KMo3S3 (0001) (P63/m, No. 176), 6.6 Å film by LDA -> mean NN distance 2.504 angstrom, slab thickness between the outermost nuclei 4.313 angstrom, shortest interatomic distance d_min 2.403 angstrom
ZnSnSb2 (I-42d), (110) surface, 8.9 Å film by PET-OMAD-S (machine-learned potential) -> surface energy 0.50 J m⁻²
GaAl5Sb6 (Pm, No. 6) by PBEsol -> a 7.549 angstrom, unit cell dimension b 4.358 angstrom, unit-cell parameter c 10.66 angstrom
cubic boron phosphide (110), 14.4 Å film by r2SCAN -> ionization potential 5.69 eV
calcium orthostannate (Pbam, No. 55) by PBE -> isotropic shear modulus μ (Hill approximation) 62.41 GPa, E_VRH 158.9 GPa, Poisson's ratio (Hill) 0.273, longitudinal sound velocity v_l (polycrystalline) 6.563 km s⁻¹, polycrystalline shear wave velocity 3.666 km s⁻¹, Debye temperature derived from elastic moduli 511.2 K
GaBNSb (P3m1, No. 156) by PET-MAD-S 1.6 (machine-learned potential) -> E_form 0.04 eV atom⁻¹
Ge2Si (I4/mmm, No. 139), 2D sheet, 3 layers by rev-vdW-DF2 -> mean NN distance 2.711 angstrom, vertical distance between the top and bottom atoms 13.64 angstrom, mean layer spacing 5.361 angstrom
zinc-blende gallium arsenide (110), 8.2 Å film by MS2 (remark: doubtful: it includes the strain energy of another functional's geometry) -> surface energy 0.69 J m⁻² [lab value: surface energy = 0.86 J/m² (zinc-blende, (110) face)]
β-MgCl2 (P-3m1), sheet, 4 layers by rSCAN -> computed energy gap 6.44 eV [lab value: bulk MgCl2 (R-3m): band gap = 9.2 eV]
BaHfSbBi (R3m, No. 160), neutral V(Sb), 28-atom cell by PBEsol -> electronic density of states near the Fermi level (within about 0.4 eV) 0.398 states/eV per atom
SnSTe, 2D sheet by HSE06 -> computed energy gap 0.00 eV
ordered W0.5Mo0.5S0.75Se1.25 (Pm, No. 6), neutral V(S) (site 1 of 3), 24-atom cell, from the pure elements by PBE+D3(BJ) -> defect formation energy 3.60 eV
NiAgAl2 (R-3m, No. 166) by MACE-MPA-0 (machine-learned potential) -> E_form -0.21 eV atom⁻¹
Hf2Zr2C3N (11-20) (R-3m, No. 166), 8.2 Å film by LDA -> electronic density of states near the Fermi level (within about 0.2 eV) 0.281 states/eV per atom
Ti2CN (110) (P4/mmm, No. 123), 8.5 Å film by LDA (remark: doubtful: it includes the strain energy of another functional's geometry) -> surface energy 1.82 J m⁻²
ordered ZnS0.5Te0.5 (11-20) (R3m, No. 160), 4.0 Å film by revTPSS (remark: doubtful: it includes the strain energy of another functional's geometry) -> surface energy 0.18 J m⁻²
ordered Sn0.5Ge0.5S2 (I-4, No. 82), Sb(Ge), 1 in 5 by PBEsol -> computed largest energy gap near the Fermi level 1.110 eV, computed electronic gap between occupied and empty levels 0.214 eV
Au3Bi (100) (Pmmn, No. 59), 4.6 Å film by PBE -> work function 5.06 eV
ScAuSi (P-6m2), Ag substituting for Au, 1 in 8 by PBEsol -> electronic density of states near the Fermi level (within about 0.4 eV) 0.359 states/eV per atom
half-Heusler TiPtGe (F-43m) by PBEsol (remark: doubtful) -> static dielectric constant κ 24.1
In4Ga2P3As3 (Cm, No. 8) by MACE-MPA-0 (machine-learned potential) -> E_form -0.27 eV atom⁻¹
C15 CsBi2, Pb(Bi), 1 in 16 by r2SCAN (remark: doubtful) -> electronic density of states near the Fermi level (within about 0.4 eV) 0.342 states/eV per atom
InAl2P2As (100) (Imm2, No. 44), 4.0 Å film by PBEsol -> electron affinity 3.76 eV
Ga2AlN3 (P3m1), Sn substituting for Al (site 2 of 2), 25% Sn by PBE (remark: doubtful) -> net magnetic moment of the simulation cell (spin only) 0.156 Bohr magnetons, highest spin moment of any atom 0.041 Bohr magnetons
ordered TaSe1.5Te0.5 (P3m1, No. 156), Bi(Se) (site 2 of 6), 1 in 18 by LDA (remark: doubtful: it includes the strain energy of another functional's geometry) -> substitutional energy 1.87 eV
Al5GaN6 (C2/m, No. 12) by PBEsol -> a 4.994 angstrom, unit cell dimension b 8.648 angstrom, unit-cell parameter c 4.994 angstrom, ρ 4.715 g/cm3, mean NN distance 2.016 angstrom, Ga–neighbour distance averaged over the 6 closest atoms 2.072 angstrom
α-vanadium pentoxide (010) (Pmmn, No. 59), 5.8 Å film by PBE -> ionization potential 6.59 eV
LaBiPb2 (P4/mmm, No. 123) by PBEsol -> B_0 56 GPa
L12 MnNi3 (Pm-3m, No. 221) by MEAM (force field) -> V/N 11.3 Å3/atom [lab value: volume = 11.60 Å³/atom (diffraction)]
Ga3AlN4 (Cm) by MACE-MPA-0+D3(BJ) (machine-learned potential) -> V/N 11.2 Å3/atom
Au3Cu (P4/mmm, No. 123), under +1.5% of biaxial strain in the (001) plane by WC -> electronic density of states near the Fermi level (within about 0.4 eV) 0.290 states/eV per atom
Sc3InGa2N6 (R3, No. 146) by r2SCAN+D3(BJ) -> B_0 156 GPa